formula, space group, system, theory, remark, heat of formation [eV atom⁻¹], experiment
Ta2RhPt, Cmmm, -, TPSS, doubtful: it includes the strain energy of another functional's geometry, -0.56, -
Zr₄VC₃N₂, "R3̄m, No. 166", -, GGA-PBEsol, -, -1.26, -
LaTaN₂O, "P3₂21, No. 154", -, GGA-PBEsol, -, -2.10, -
PdCoAu₆, "I4/mmm, No. 139", -, r²SCAN, doubtful: it includes the strain energy of another functional's geometry, 0.06, -
LaRuC₂, "Cmcm, No. 63", -, RPA@r2SCAN, -, -0.20, -
V₃Al, "P6₃/mmc, No. 194", -, vdW-DF-cx, doubtful: it includes the strain energy of another functional's geometry, -0.05, -
Cs₂ThCl₆, "Fm3̄m, No. 225", -, GGA-PBEsol, -, -2.21, "Cs2ThCl6 (P-3m1): formation enthalpy = -2128 kJ/mol (298 K, solution calorimetry in hydrochloric acid)"
Cd₃Hg₂Se₅, "Imm2, No. 44", -, SevenNet-0+D3(BJ) (machine-learned potential), -, -0.41, -
K₂InYI₆, "R3, No. 146", -, GGA-PBEsol, -, -1.40, -
IrSn4, P3121, -, r2SCAN+rVV10, -, -0.20, -
Co₈Ni, "I4/mmm, No. 139", -, MACE-MPA-0 (machine-learned potential), -, 0.01, -
fergusonite gadolinium orthotantalate, "C2/c, No. 15", -, r²SCAN, -, -3.54, -
CuSnSiP₃, "Cm, No. 8", -, PET-OMat-S (machine-learned potential), -, -0.10, -
Zr4ZnCdN, P-1, -, MACE-MPA-0 (machine-learned potential), -, -0.64, -
Hf₅Pt₃, "P4̄m2, No. 115", -, PET-MAD-S 1.6 (machine-learned potential), -, -0.73, -
Mg₂ScNi₉, "R3̄m, No. 166", -, r²SCAN, -, -0.23, -
WTa₄C₅, "R3m, No. 160", -, r²SCAN, -, -0.10, -
C₁₀F₂₂, "P1̄, No. 2", -, SOGGA, doubtful: it includes the strain energy of another functional's geometry, -1.48, -
YPtP, "P6̄m2, No. 187", -, PET-OMat-S (machine-learned potential), -, -1.37, -
AuGaSTe, "P3m1, No. 156", -, r2SCAN+rVV10, doubtful: it includes the strain energy of another functional's geometry, -0.12, -
SrCaAu₂Sn₂, "P3̄m1, No. 164", -, r²SCAN, -, -0.77, -
Rb₂LiNiF₆, "Fm3̄m, No. 225", ferromagnetic configuration, r²SCAN, doubtful: it includes the strain energy of another functional's geometry, -2.69, -
RhPtCuAl3, Pmm2, -, LAK, doubtful: it includes the strain energy of another functional's geometry, -0.29, -
CdZn₇Te₈, "P3m1, No. 156", -, HSE, -, -0.60, -